| compound | symmetry | case | lab value | method | remark | result |
|---|---|---|---|---|---|---|
| NbWTe4 | - | atomically thin sheet | - | PBE | - | lowest zone-center optical phonon frequency (negative if imaginary) 66.42 cm-1 |
| SiC | R-3m, No. 166 | ε_[11-20] = -1.6%, uniaxial | - | MEAM (force field) | - | lowest zone-center optical phonon frequency (negative if imaginary) 331.6 cm-1 |
| Ba2SnTiO6 | Pmm2, No. 25 | - | - | rigid-ion Morse (force field) | doubtful | lowest zone-center optical phonon frequency (negative if imaginary) 109.5 cm-1 |
| Ge5Si3 | P3m1 | - | - | PET-MAD-S 1.6 (machine-learned potential) | - | lowest zone-center optical phonon frequency (negative if imaginary) 53.95 cm-1 |
| α-BeCl2 | - | - | - | PBE+D3(BJ) | - | lowest zone-center optical phonon frequency (negative if imaginary) 71.59 cm-1 |
| NiS3 | Pmmm | - | - | PBE | - | lowest zone-center optical phonon frequency (negative if imaginary) 140.1 cm-1 |
| ScGaAl2Se6 | R3, No. 146 | - | - | MACE-MPA-0 (machine-learned potential) | - | lowest zone-center optical phonon frequency (negative if imaginary) 67.94 cm-1 |
| La2CoTiO6 | P4/mmm, No. 123 | - | - | MACE-MPA-0 (machine-learned potential) | - | lowest zone-center optical phonon frequency (negative if imaginary) -96.14 cm-1 |
| CsCu2Br3 | Cmcm, No. 63 | - | - | PBE | - | lowest zone-center optical phonon frequency (negative if imaginary) -44.85 cm-1 |
| rutile GeO2 | - | (100) in-plane biaxial strain of -1% | unstrained GeO2 (P42/mnm): electronic permittivity 4.1 (in the basal plane); unstrained GeO2 (tetragonal, rutile, P42/mnm): refractive index 2.05 | PBE | - | lowest zone-center optical phonon frequency (negative if imaginary) 153.4 cm-1; average ε∞ 4.482; n_avg (long-wavelength limit, mean over directions) 2.117 |
| In2GaP3 | I-4m2, No. 119 | (001) in-plane biaxial strain of -2% | - | r2SCAN | - | lowest zone-center optical phonon frequency (negative if imaginary) 65.81 cm-1 |
| AlGaN2 | P3m1 | - | - | MACE-MPA-0 (machine-learned potential) | - | lowest zone-center optical phonon frequency (negative if imaginary) 173.3 cm-1 |
| SnSeTe | - | atomically thin sheet | - | PBEsol | - | lowest zone-center optical phonon frequency (negative if imaginary) 81.05 cm-1 |
| SnGeO4 | Cmmm, No. 65 | (001) in-plane biaxial strain of -1% | - | PBEsol+D3(BJ) | - | lowest zone-center optical phonon frequency (negative if imaginary) -40.55 cm-1 |
| Ag2InNbO5 | P4mm, No. 99 | - | - | CHGNet 0.3.0 (machine-learned potential) | - | lowest zone-center optical phonon frequency (negative if imaginary) -135.7 cm-1 |
| MoTe2 | - | atomically thin sheet | - | AM05 | - | lowest zone-center optical phonon frequency (negative if imaginary) 118.1 cm-1 |
| IrNiSi4 | R-3m, No. 166 | - | - | PET-OMat-S (machine-learned potential) | - | lowest zone-center optical phonon frequency (negative if imaginary) 86.58 cm-1 |
| LiGaO2 | P4/mmm | - | - | LDA | - | lowest zone-center optical phonon frequency (negative if imaginary) 146.5 cm-1 |
| MgI2 | - | sheet | - | PBEsol | - | lowest zone-center optical phonon frequency (negative if imaginary) 34.14 cm-1 |
| CrAsO4 | I-4, No. 82 | cell parameters taken from AlAsO4 | - | PBE | - | lowest zone-center optical phonon frequency (negative if imaginary) -565.1 cm-1 |
| In4PAs3 | R3m | - | - | GFN1-xTB (tight binding) | - | lowest zone-center optical phonon frequency (negative if imaginary) 10.79 cm-1 |
| LiCdPtSn | F-43m, No. 216 | - | - | PBEsol | - | lowest zone-center optical phonon frequency (negative if imaginary) 112.3 cm-1 |
| SrPbSn2O6 | P4/mmm, No. 123 | - | - | PBE | - | lowest zone-center optical phonon frequency (negative if imaginary) -97.76 cm-1 |
| HgZnSe2 | P3m1 | - | - | SevenNet-0 (machine-learned potential) | - | lowest zone-center optical phonon frequency (negative if imaginary) 33.90 cm-1 |